{"compound": "Br2 H1 Sc1", "space_group": "P6₃/mmc, #194", "method": "HSE", "calculated Eg [eV]": 3.52}
{"compound": "Ga1 O6 Y3", "space_group": "Cmc2₁, #36", "method": "HSE", "calculated Eg [eV]": 5.47, "experimental value": "band gap = 5.49 eV (powder, UV-visible absorption)"}
{"compound": "Ga1 In1 Mg1 O4", "space_group": "Imma, #74", "method": "HSE", "calculated Eg [eV]": 3.69}
{"compound": "Rb₂Ti₂O₅ (rubidium dititanate)", "space_group": "C2/m, #12", "method": "HSE", "calculated Eg [eV]": 5.15}
{"compound": "Ag4CuF5", "space_group": "I4/m", "method": "r²SCAN", "calculated Eg [eV]": 0.00}
{"compound": "α-rubidium azide", "method": "HSEsol", "calculated Eg [eV]": 5.55}
{"compound": "F56 I7 Ta1 Xe8", "space_group": "I4, #79", "method": "r2SCAN+rVV10", "calculated Eg [eV]": 3.50}
{"compound": "ordered YAs₀.₅P₀.₅", "space_group": "R3̄m, #166", "method": "r²SCAN", "calculated Eg [eV]": 0.00}
{"compound": "HgGe2O5", "space_group": "P-1", "method": "HSE", "calculated Eg [eV]": 2.66}
{"compound": "B2 ScZn", "space_group": "Pm-3m", "method": "r2SCAN+rVV10", "calculated Eg [eV]": 0.00}
{"compound": "CaSnO₃ (calcium stannate)", "space_group": "Cmcm, #63", "method": "DD-r2SCANH with spin-orbit coupling", "calculated Eg [eV]": 5.53, "experimental value": "CaSnO3 (perovskite, Pnma): optical gap = 4.44 eV"}
{"compound": "Cd2 I6 Pb1", "space_group": "R3̄, #148", "method": "HSE", "calculated Eg [eV]": 3.30}
{"compound": "Ho2 Pt9 Ta1", "space_group": "P4/mmm, #123", "method": "r²SCAN", "remark": "4f levels left out", "calculated Eg [eV]": 0.00}
{"compound": "O16 Pd1 Zn15", "space_group": "P1, #1", "method": "HSE", "calculated Eg [eV]": 1.92}
{"compound": "B9 Rb4 S9", "space_group": "P1̄, #2", "method": "HSE", "calculated Eg [eV]": 4.06}
{"compound": "As1 H2 Rb1", "space_group": "Pmmn, #59", "method": "HSE", "calculated Eg [eV]": 2.49}
{"compound": "zinc-blende magnesium selenide", "method": "an optimally tuned hybrid with spin-orbit coupling", "calculated Eg [eV]": 4.65, "experimental value": "band gap = 4.05 eV (zinc blende, 300 K)"}
{"compound": "InTa3O9", "space_group": "P21/m", "method": "r²SCAN", "calculated Eg [eV]": 3.49}
{"compound": "Gd1 O4 V2", "space_group": "I4₁/amd, #141", "method": "r²SCAN", "calculated Eg [eV]": 0.00}
{"compound": "N48 Se1 W7 Zr24", "space_group": "Cm, #8", "method": "HSE", "calculated Eg [eV]": 2.61}
{"compound": "Bi3 O7 Ta1", "space_group": "C222₁, #20", "method": "HSE", "calculated Eg [eV]": 3.42}
{"compound": "Co12 Ga3 Ge1", "space_group": "R3̄m, #166", "method": "r²SCAN", "calculated Eg [eV]": 0.00}
{"compound": "Ra3Te2O9", "space_group": "P63/mmc", "method": "G0W0 with spin-orbit coupling", "calculated Eg [eV]": 5.11}
{"compound": "ordered ZnSe₀.₅S₀.₅", "space_group": "P4̄m2, #115", "method": "DD-RSH-CAM with spin-orbit coupling", "calculated Eg [eV]": 3.28}